DFT results

Crystal	Symmetry	System	Functional	Remark	Result	experiment
BaFeS2O8	P-3m1	-	HSE	-	net moment 0.33 μB/atom	-
Ga2Al4P3As3	Pm	ε_biax = -1.5% in the (001) plane	r²SCAN	-	lattice constant a 6.718 Å; lattice constant b 3.879 Å; lattice constant c 9.717 Å; density 3.706 g/cm³; mean distance to the nearest neighbour 2.373 Å; shortest distance from Al to its first shell of neighbours 2.349 Å	-
ZrZnPbAl	Pmmm	ε_biax = -1.6% in the (001) plane	LDA (VWN)	doubtful	mean Fermi velocity 5.719 10⁵ m/s	-
C4H12Br4FeP	F-43m	-	HSE06+D3	-	net moment 0.23 μB/atom	-
NaO2I	C2/c	-	MACE-MPA-0 (machine-learned potential)	-	bulk modulus 23 GPa	-
CrCoPt6	P4mm	-1% biaxial strain in the (001) plane	PBEsol+DMFT	-	largest lasting moment of a d shell in the paramagnet 3.316 μB; largest instantaneous moment of a d shell 3.615 μB	-
TiCr2AlC2	P63/mmc	-	GGA-PBEsol	-	lattice constant a 2.882 Å; lattice constant c 17.68 Å; density 5.300 g/cm³; mean distance to the nearest neighbour 2.096 Å; shortest distance from Ti to its first shell of neighbours 2.126 Å; longest distance from Ti to its first shell of neighbours 2.126 Å	a = 2.926, c = 17.867 Å (295 K, powder X-ray diffraction), density 5.04 g/cm³ (ceramic)
CuAlS2	R3m	-	GGA-PBEsol	-	onset of strong absorption (10 per μm) 2.687 eV; reflectance at 589 nm 28.83 %; refractive index at 589 nm 3.308; extinction coefficient at 589 nm 0.180; refractive index at 193 nm 2.928; extinction coefficient at 193 nm 2.086	CuAlS2 (chalcopyrite, I-42d): refractive index 2.4
ordered Ta0.5Nb0.5S4	P422	-	LDA	-	density of states within about 0.2 eV of the Fermi level 0.229 states/eV per atom	-
CaS2	P-3m1	-	rev-vdW-DF2	-	volume 23.1 Å³/atom	-
ScAgNiGa	F-43m	-	r²SCAN	-	density 7.508 g/cm³; mean distance to the nearest neighbour 2.723 Å; lattice constant a 6.289 Å; shortest distance from Ag to another atom 2.723 Å	-
SnGe2STe2	P-3m1	at a pressure of 3 GPa	GGA-PBEsol	-	volume 23.7 Å³/atom	-
NbMnAl	P63/mmc	NSP calculation	HISS	-	theoretical band gap 0.00 eV	-
Rh4PdNi	Amm2	-	r²SCAN	-	net moment 0.84 μB/atom	-
Ir2Ga5	C2/c	-3% uniaxial strain along [010]	r2SCAN+SOC	-	density of states within about 0.4 eV of the Fermi level 0.174 states/eV per atom	-
Ta2NbIr3Ga3	Amm2	-	r²SCAN	-	density 14.79 g/cm³; mean distance to the nearest neighbour 2.658 Å; lattice constant a 2.922 Å; lattice constant b 12.85 Å; lattice constant c 7.415 Å; mean distance from the Ga site to its 12 nearest neighbours 2.812 Å	-